Simulation summary

HfCl$_4$ (P2/c, No. 13) by GW (G0W0 from PBE) -> theoretical E$_g$ 6.43 eV
ordered Ge$_{0.25}$Si$_{0.75}$ (P3m1, No. 156), +1.6% uniaxial strain along [0001] by GW (G0W0 from PBE) -> theoretical E$_g$ 0.89 eV
FeNi$_2$Ge (P4/mmm, No. 123), -2% biaxial strain in the (001) plane by LDA (remark: not the ground state) -> theoretical E$_g$ 0.00 eV
LaAlO$_3$ (P3m1, No. 156) by PBE -> theoretical E$_g$ 2.06 eV [experiment: LaAlO3 (perovskite): band gap 5.6 eV (d-state bandgap)]
Sn (P4$_3$2$_1$2, No. 96) by RPBE -> theoretical E$_g$ 0.00 eV [experiment: Sn (α, Fd-3m): band gap 0.0 eV (300 K)]
LuNaSSe (I4$_1$md, No. 109), +1.5% uniaxial strain along [110] by r2SCAN+D3(BJ)-ATM -> theoretical E$_g$ 2.27 eV
zinc-blende GaP (F-43m), -1% biaxial strain in the (110) plane by LDA -> theoretical E$_g$ 1.28 eV [experiment: unstrained GaP (sphalerite, F-43m): band gap 2.24 eV (298 K)]
GaAlO3 (R32) by WC -> theoretical E$_g$ 4.01 eV [experiment: GaAlO3 (alloy, R-3c): band gap 6.45 eV (film, XPS energy-loss onset)]
Hf3ZrS3Se5 (P3m1), +1.2% biaxial strain in the (0001) plane by PBE+D3(BJ) -> theoretical E$_g$ 0.30 eV
Ru$_2$CuAl$_6$ (C2/m, No. 12), at 5 GPa by PBE -> theoretical E$_g$ 0.00 eV
vacancy-ordered double perovskite Cs$_2$TiCl$_6$ by GW (G0W0 from PBEsol) -> theoretical E$_g$ 4.96 eV [experiment: Cs2TiCl6 (Fm-3m): optical gap 2.54 eV (film, optical absorption onset)]
PtSe$_2$, freestanding sheet, +4% uniaxial strain in its plane, at right angles to a shortest lattice vector, other dimensions held by GFN1-xTB (tight binding) -> theoretical E$_g$ 0.91 eV
α-MnSO$_4$, spins alternating (001) planes by HSEsol -> theoretical E$_g$ 5.89 eV
TaWN$_2$ (Imm2, No. 44), +4.5% shear strain between [100] and [001] by PBE -> theoretical E$_g$ 0.00 eV
Pt4GeSi3 (Pm), +2.4% biaxial strain in the (100) plane by LDA -> theoretical E$_g$ 0.00 eV
In$_6$AlAs$_7$ (I$\bar{4}$m2, No. 119) by LDA -> theoretical E$_g$ 0.00 eV
alpha-V$_2$O$_5$ (Pmmn, No. 59), +0.5% biaxial strain in the (100) plane by PBEsol -> theoretical E$_g$ 1.80 eV [experiment: unstrained V2O5 (Pmmn): band gap 2.23 eV]
BaPbHf2O6 (P4/mmm), +3.6% shear strain between [100] and [001] by PBEsol -> theoretical E$_g$ 3.33 eV
ordered In$_{0.5}$Ga$_{0.5}$P (P3m1, No. 156), +1.8% shear strain between [1-100] and [11-20] by PBEsol -> theoretical E$_g$ 0.55 eV [experiment: In0.5Ga0.5P (phase not stated): band gap 1.83 eV (p-type layer in tandem cell)]
α-NaS, +1% biaxial strain in the (0001) plane by GLLB-SC -> theoretical E$_g$ 2.21 eV
K2BrI (P4/mmm), +6.75% shear strain between [100] and [001] by HSE06@PBE -> theoretical E$_g$ 4.01 eV
GeSb2Se2Te2 (R3m), -1.6% biaxial strain in the (0001) plane by LDA -> theoretical E$_g$ 0.00 eV
ScGe$_2$SbTe$_5$ (P3m1, No. 156) by PBE -> theoretical E$_g$ 0.41 eV
ordered Hg$_{0.25}$Zn$_{0.75}$Se$_{0.5}$Te$_{0.5}$ (Pmm2, No. 25), +0.5% uniaxial strain along [100] by PBE0@PBE -> theoretical E$_g$ 1.93 eV